[optB88-vdW] L1₂-ordered AgPt3, +1% [110] uniaxial strain: V/N = 16.2 Å³/atom; vs experimental value: unstrained AgPt3 (Pm-3m): volume = 14.83 Å³/atom (diffraction)
[HSE] AlIn2Sc (space group P4/mmm, tetragonal): V/N = 20.8 Å³/atom